Ca3SeC3 (P-6m2, hexagonal), ε_[0001] = -2.25%, uniaxial | DFT-PBEsol | volume: 18.2 Å³/atom
AgInGeSe4 (I-4, tetragonal) | hybrid DFT (HSE06) | calculated smallest direct gap: 1.906 eV
NiSiGe (Pmn21), on the lattice of PtSiGe | DFT (r2SCAN) | calculated band gap: 0.00 eV
Cs2PtH4 (I4/mmm, tetragonal) | PET-MAD-S 1.6 (machine-learned potential) | volume: 24.3 Å³/atom
BeZnCd4S6 (Cm, monoclinic) | DFT-PBEsol | lowest optical phonon at the zone centre (negative if imaginary): 50.21 cm⁻¹ | mean electronic relative permittivity: 6.101 | long-wavelength refractive index (mean over directions): 2.470
anti-Ruddlesden-Popper Ca4Sb2O (I4/mmm) | DFT (LDA) | calculated smallest direct gap: 1.082 eV
Be2SnPbPAs3 (P1) | MACE-MPA-0 (machine-learned potential) | transverse speed of sound in a polycrystal: 2.379 km/s | elastic Debye temperature: 280.5 K
magnesium sulfate (I-4, tetragonal), ε_[001] = +1%, uniaxial | DFT (r2SCAN) | volume: 17.0 Å³/atom [expt.: unstrained MgSO4 (Pnma): volume 11.30 Å³/atom (4 K, diffraction)]
magnesium boron nitride (P63/m, hexagonal) | DFT (LDA) | volume: 9.8 Å³/atom [expt.: Mg3BN3 (P63/mmc): volume 12.46 Å³/atom (diffraction)]
Ga4NP2As (P-4m2) | LAK | volume: 19.1 Å³/atom
K2Al2Se3Te (C2, monoclinic), in the Ag2Al2Se3Te lattice | DD-r2SCANH | calculated band gap: 3.50 eV
LuAlO3 (R-3c) | DFT (r2SCAN) | lowest optical phonon at the zone centre (negative if imaginary): -73.42 cm⁻¹ | mean electronic relative permittivity: 3.932 | long-wavelength refractive index (mean over directions): 1.983 | birefringence (extraordinary less ordinary index): -0.041 [expt.: LuAlO3 (Pnma): refractive index 1.94 (298 K, Ce-activated)]